Crystal, Space group, Theory, K_0 [GPa], expt.
Ag₃TaSe₄ (silver tantalum selenide), P4̄3m, r²SCAN+rVV10, 24, -
Rb8AuIn11, R-3c, r²SCAN, 11, -
Na6CaBi2Mg2HgO12, P2, r²SCAN, 89, -
ZnN₂O₂F₄, C2/m, r²SCAN+rVV10, 51, -
Mg₅Al₁₆O₃ (magnesium aluminum oxide), I4/mmm, GGA-PBEsol, 79, -
hcp Hf, P63/mmc, r²SCAN, 111, bulk modulus 109 GPa
Ag₂CuO₄ (silver copper oxide), I4₁/a, r²SCAN+U, 45, -
HfVP, Pnma, r²SCAN, 195, -
Ba₃PdO₄ (barium palladium oxide), Pnma, r²SCAN+rVV10, 86, -
TiPt5Cd2, P4/mmm, r²SCAN, 196, -
CaYPS, R3m, r²SCAN+rVV10, 72, -
Ca₂PrAs₂Br, P3̄m1, r²SCAN+rVV10, 45, -